{"compound": "Al₂GaIn₄P₇", "space_group": "R3m", "method": "GFN1-xTB (tight binding)", "remark": "without LO-TO splitting", "highest optical phonon frequency at Γ [1/cm]": 392}
{"compound": "GaP", "system": "on the lattice of AlP", "method": "LDA", "remark": "without LO-TO splitting", "highest optical phonon frequency at Γ [1/cm]": 355, "expt.": "unstrained GaP (F-43m): highest zone-centre phonon = 366 cm⁻¹ (300 K, infrared reflectivity)"}
{"compound": "Au₃In₂Pd₃Sn", "space_group": "P3m1", "method": "SevenNet-0 (machine-learned potential)", "remark": "without LO-TO splitting", "highest optical phonon frequency at Γ [1/cm]": 157}
{"compound": "O₆PbSrTi₂", "space_group": "Pmm2", "method": "MACE-MPA-0 (machine-learned potential)", "remark": "without LO-TO splitting", "highest optical phonon frequency at Γ [1/cm]": 744}
{"compound": "Co₂Mo", "space_group": "Fd-3m", "method": "EAM (force field)", "remark": "without LO-TO splitting", "highest optical phonon frequency at Γ [1/cm]": 419}
{"compound": "N₄NbZr₃", "space_group": "Cmmm", "system": "+1.12% shear strain between [001] and [010]", "method": "PET-MAD-S 1.6 (machine-learned potential)", "remark": "without LO-TO splitting", "highest optical phonon frequency at Γ [1/cm]": 505}
{"compound": "AlCo₃S₂Sn", "space_group": "R-3m", "method": "PET-OMat-S (machine-learned potential)", "remark": "without LO-TO splitting", "highest optical phonon frequency at Γ [1/cm]": 437}
{"compound": "rock-salt NSc", "space_group": "Fm-3m", "method": "PET-OMat-S (machine-learned potential)", "remark": "without LO-TO splitting", "highest optical phonon frequency at Γ [1/cm]": 278, "expt.": "NSc (Fm-3m): highest zone-centre phonon = 340.7 cm⁻¹ (film, spectroscopic ellipsometry)"}
{"compound": "Cu₂O₄Sn", "space_group": "Fd-3m", "method": "SevenNet-l3i5 (machine-learned potential)", "remark": "without LO-TO splitting", "highest optical phonon frequency at Γ [1/cm]": 541}
{"compound": "O₂Zr", "space_group": "P4₂/nmc", "system": "at 4 GPa", "method": "PBE", "remark": "without LO-TO splitting", "highest optical phonon frequency at Γ [1/cm]": 637, "expt.": "O2Zr (tetragonal, P42/nmc) at ambient pressure: highest zone-centre phonon = 648 cm⁻¹ (powder, Raman spectroscopy)"}
{"compound": "O₂Ti", "space_group": "P3₂21", "system": "-1.2% biaxial strain in the (11-20) plane", "method": "PBEsol", "remark": "without LO-TO splitting", "highest optical phonon frequency at Γ [1/cm]": 968, "expt.": "unstrained O2Ti (rutile, P42/mnm): highest zone-centre phonon = 826 cm⁻¹ (B2g, highest Raman-active mode)"}
{"compound": "tetragonal O₃PbTi", "method": "LDA", "remark": "without LO-TO splitting", "highest optical phonon frequency at Γ [1/cm]": 624, "expt.": "highest zone-centre phonon = 626.8 cm⁻¹ (tetragonal perovskite, ceramic, 300 K, unpolarised Raman)"}
{"compound": "CuPt-ordered In₀.₅Ga₀.₅As", "space_group": "R3m", "system": "-1% biaxial strain in the (0001) plane", "method": "PBE", "remark": "without LO-TO splitting", "highest optical phonon frequency at Γ [1/cm]": 236}
{"compound": "Co₆TaTi", "space_group": "P4/mmm", "method": "EAM (force field)", "remark": "without LO-TO splitting", "highest optical phonon frequency at Γ [1/cm]": 325}
{"compound": "Cd6SnSe7", "space_group": "I4/mmm", "method": "PET-OMat-S (machine-learned potential)", "remark": "without LO-TO splitting", "highest optical phonon frequency at Γ [1/cm]": 146}
{"compound": "Cd2Hg6S7Se", "space_group": "Cm", "method": "Stillinger-Weber (force field)", "remark": "without LO-TO splitting", "highest optical phonon frequency at Γ [1/cm]": 366}